LaTiO2Se in P4/mmm / MACE-MPA-0 (machine-learned potential) (remark: without LO-TO splitting) / top zone-centre optical mode 348 1/cm
KLiTa2O6 in R32 / SevenNet-l3i5 (machine-learned potential) (remark: without LO-TO splitting) / top zone-centre optical mode 900 1/cm
Ni3Au in Pm-3m / EAM (force field) (remark: without LO-TO splitting) / top zone-centre optical mode 249 1/cm
nickel hydride in P4_2/mmc / PBEsol (remark: without LO-TO splitting) / top zone-centre optical mode 1587 1/cm
ZrSiC2 in P3m1 / SevenNet-0 (machine-learned potential) (remark: without LO-TO splitting) / top zone-centre optical mode 808 1/cm
CaTiO2Te in P4/mmm / MACE-MPA-0 (machine-learned potential) (remark: without LO-TO splitting) / top zone-centre optical mode 350 1/cm
ZrPtSi in Pnma, applied [001]–[010] shear of +1.8% / PBE (remark: without LO-TO splitting) / top zone-centre optical mode 371 1/cm
Nb2CGa MAX phase / r2SCAN (remark: without LO-TO splitting) / top zone-centre optical mode 632 1/cm
CdHgTe2 in P3m1, -3% uniaxial strain along [11-20] / PBEsol+D3 (remark: without LO-TO splitting) / top zone-centre optical mode 167 1/cm
NaLiSe in F-43m, -2.25% isotropic strain within the (001) plane / PBE (remark: without LO-TO splitting) / top zone-centre optical mode 255 1/cm
Zr2S3Se in P3m1 / PBE+D3(BJ) (remark: without LO-TO splitting) / top zone-centre optical mode 337 1/cm
Ga2SeS in R3m / PBEsol+D3(BJ) (remark: without LO-TO splitting) / top zone-centre optical mode 340 1/cm; vs experiment: GaSe0.5S0.5 (alloy, layered hexagonal, P63/mmc): highest zone-centre phonon 340 cm⁻¹ (Raman spectroscopy)
Pb2SSe in P3m1 / PBEsol (remark: without LO-TO splitting) / top zone-centre optical mode 158 1/cm
MgAl in R-3m, -2% uniaxial deformation along [1-100] / PET-OMat-S (machine-learned potential) (remark: without LO-TO splitting) / top zone-centre optical mode 287 1/cm
CuAsTe2 in P-4m2 / PET-OMat-S (machine-learned potential) (remark: without LO-TO splitting) / top zone-centre optical mode 170 1/cm
barium tritelluride in P-42_1m / PBEsol (remark: without LO-TO splitting) / top zone-centre optical mode 145 1/cm
sinoite (disilicon dinitride oxide), +3% uniaxial deformation along [010], cell otherwise fixed / PBE (remark: without LO-TO splitting) / top zone-centre optical mode 1030 1/cm
W3MoO12 in P4/mmm / PET-MAD-S 1.6 (machine-learned potential) (remark: without LO-TO splitting) / top zone-centre optical mode 965 1/cm
scandium oxide in P6/mmm, in the Y2O3 lattice / PBEsol (remark: without LO-TO splitting) / top zone-centre optical mode 522 1/cm; vs experiment: unstrained Sc2O3 (Ia-3): highest zone-centre phonon 669 cm⁻¹ (powder, Raman)
TiWAl6 in P4/mmm / PBEsol (remark: without LO-TO splitting) / top zone-centre optical mode 374 1/cm
ScBiO2Te in I4mm / MACE-MPA-0+D3(BJ) (machine-learned potential) (remark: without LO-TO splitting) / top zone-centre optical mode 475 1/cm
cubic potassium bismuthide, +2% uniaxial deformation along [110], cell otherwise fixed / rev-vdW-DF2 (remark: without LO-TO splitting) / top zone-centre optical mode 110 1/cm
NiAs-type NiBi in P63/mmc, -2% uniaxial strain along [0001] / PBEsol (remark: without LO-TO splitting) / top zone-centre optical mode 241 1/cm
SiGe in P3m1, +1.2% uniaxial deformation along [11-20] / PBEsol (remark: without LO-TO splitting) / top zone-centre optical mode 476 1/cm; vs experiment: Si0.5Ge0.5 (diamond-type random alloy, Fd-3m): highest zone-centre phonon 490 cm⁻¹ (film, 300 K, Raman scattering)
Ti2NbTa2Si5 in R3m / PET-OMAD-S (machine-learned potential) (remark: without LO-TO splitting) / top zone-centre optical mode 400 1/cm
TaHf2NbC4 in Pmmm / PET-OMat-S (machine-learned potential) (remark: without LO-TO splitting) / top zone-centre optical mode 685 1/cm
WMoS3Se in P3m1, -0.5% isotropic strain within the (0001) plane / PBE+D3(BJ) (remark: without LO-TO splitting) / top zone-centre optical mode 444 1/cm
YScAl2O6 in Imm2 / SevenNet-l3i5 (machine-learned potential) (remark: without LO-TO splitting) / top zone-centre optical mode 725 1/cm
orthorhombic iron diselenide / PBE (remark: without LO-TO splitting) / top zone-centre optical mode 309 1/cm
WMo in Cmme, (010)-plane biaxial strain: +2%, cell clamped out of plane / EAM (force field) (remark: without LO-TO splitting) / top zone-centre optical mode 249 1/cm
Mg3SeTe2 in Imm2, (010)-plane biaxial strain: +2.25%, cell clamped out of plane / PBEsol (remark: without LO-TO splitting) / top zone-centre optical mode 267 1/cm
BaTiO3 in Amm2, -1% biaxial strain in the (100) plane / PBEsol (remark: without LO-TO splitting) / top zone-centre optical mode 509 1/cm; vs experiment: unstrained BaTiO3 (Amm2): highest zone-centre phonon 532 cm⁻¹ (Raman scattering)